Simulation summary

[PET-OMat-S (machine-learned potential)] Sn2GeC (#24): incompressibility = 70 GPa
[MACE-MPA-0 (machine-learned potential)] CdHgZn2Se4 (P3m1), +2% biaxial strain in the (11-20) plane: average volume per atom = 27.6 Å³/atom
[SevenNet-l3i5 (machine-learned potential)] antiperovskite Co4N: incompressibility = 204 GPa
[revPBE] PbB2CGe (#46), P = 6 GPa (remark: doubtful): density of states N(E) averaged over approximately EF ± 0.2 eV = 0.152 states/eV per atom
[r2SCAN+rVV10] 1T-TaSe2 (#164): lowest optical-branch frequency at the BZ center (negative for an imaginary mode) = 148.9 cm^-1
[PBEsol] Cu2CdSnO4 (#12), biaxial ε∥ = -2%, (001) plane: energy difference ΔE with respect to the unstrained lattice = 8.111 meV per atom, ⟨σ∥⟩ (tension positive) = -4.426 GPa
[Stillinger-Weber (force field)] Cd4S3Te (P3m1), -2.4% biaxial strain in the (0001) plane (remark: without LO-TO splitting): top zone-centre optical mode = 380 cm^-1
[optB86b-vdW] YAlO3 (#155) (remark: doubtful): hole effective mass (harmonic mean over directions) = 1.731 m₀
[PBE+D3(BJ)] BiSbSe3 (#11): ρ = 6.927 g/cc, average distance from each atom to its closest neighbor = 2.825 angstrom
[r2SCAN] CdSnO3 (#155) (remark: doubtful): hole effective mass (harmonic mean over directions) = 1.661 m₀
[PBEsol] Hf2TiO6 (I4/mmm): average volume per atom = 10.1 Å³/atom
[PBE] AgIn (P3m1): density of states N(E) averaged over approximately EF ± 0.2 eV = 0.321 states/eV per atom, average vF = 10.26 10⁵ m/s
[PBE+D3(BJ)] rhombohedral Bi2Se3 (#166), +3% (0001) biaxial strain, out-of-plane dimension fixed: lowest optical-branch frequency at the BZ center (negative for an imaginary mode) = 39.65 cm^-1
[PBE] GeSi2O6 (#5), uniaxially strained by +2.4% along [001] (remark: doubtful): hole effective mass (harmonic mean over directions) = 3.631 m₀
[CHGNet 0.3.0 (machine-learned potential)] MgCdSSe (#25), uniaxially strained by -1% along [010]: average volume per atom = 26.6 Å³/atom
[GW (G₀W₀@PBE)] InBr (#221): calculated E_gap = 1.89 eV; vs observed: InBr (Cmcm): band gap = 2.13 eV (single crystal, 2 K, wavelength-modulated absorption)
[PBE] NaLiPdH4 (I-4m2): electron effective mass = 0.41 m₀
[SCAN] Fe5Co2Ni3 (#10): density of states N(E) averaged over approximately EF ± 0.2 eV = 0.725 states/eV per atom, spin polarisation near the Fermi level = -62.38 %, largest single-site spin moment (m_max) = 2.799 Bohr magnetons
[PBE] Nd5Cr2C6 (R-3m): enthalpy of formation = 0.43 eV/atom
[LDA] Al2SeS (#160): electron effective mass = 0.44 m₀
[PBE+D3] Cs2Sn2Cl3Br3 (#99) (remark: doubtful: it includes the strain energy of another functional's geometry): enthalpy of formation = -1.54 eV/atom
[PBEsol] GeSi4C (#156), biaxial ε∥ = +2%, (0001) plane (remark: doubtful): energy difference ΔE with respect to the unstrained lattice = 7.694 meV per atom
[TPSS] As2Se3, 2D sheet: valence band maximum below the vacuum level = 5.15 eV
[PBE] tetragonal PbTiO3, uniaxially strained by +3% along [110]: hole effective mass (harmonic mean over directions) = 0.591 m₀, energy difference ΔE with respect to the unstrained lattice = 6.195 meV per atom, uniaxial tensile stress (negative in compression) = 4.622 GPa
[PBEsol] half-Heusler LuNiSb (#216): lattice parameter a = 6.184 angstrom, ρ = 9.983 g/cc, average distance from each atom to its closest neighbor = 2.678 angstrom, distance from nickel to the closest atom in its first coordination shell = 2.678 angstrom, distance from Ni to its farthest first-shell neighbor = 2.678 angstrom; vs observed: a = 6.226 Å (295 K, powder X-ray diffraction)
[PBE] MnP-type NiSi (Pnma): average volume per atom = 12.3 Å³/atom; vs observed: volume = 12.10 Å³/atom (diffraction)
[Tersoff (force field)] SiGe (I-4m2): elastic stiffness coefficient c44 = 68.22 GPa
[PW91] Zr2Ti2Si3Ge (Pm) (remark: doubtful: it includes the strain energy of another functional's geometry): enthalpy of formation = -0.77 eV/atom
[rSCAN] Ga4In2N3Sb3 (#8) (remark: doubtful: it includes the strain energy of another functional's geometry): enthalpy of formation = 0.02 eV/atom
[r2SCAN] In2ZnGe (#63) (remark: doubtful): density of states N(E) averaged over approximately EF ± 0.2 eV = 0.355 states/eV per atom
[PBE] Sc3GaN (#221): average volume per atom = 16.9 Å³/atom
[r2SCAN] Hf8C5 (#166), biaxial ε∥ = +1%, (0001) plane: density of states N(E) averaged over approximately EF ± 0.4 eV = 0.377 states/eV per atom, energy difference ΔE with respect to the unstrained lattice = 3.891 meV per atom, ⟨σ∥⟩ (tension positive) = 4.108 GPa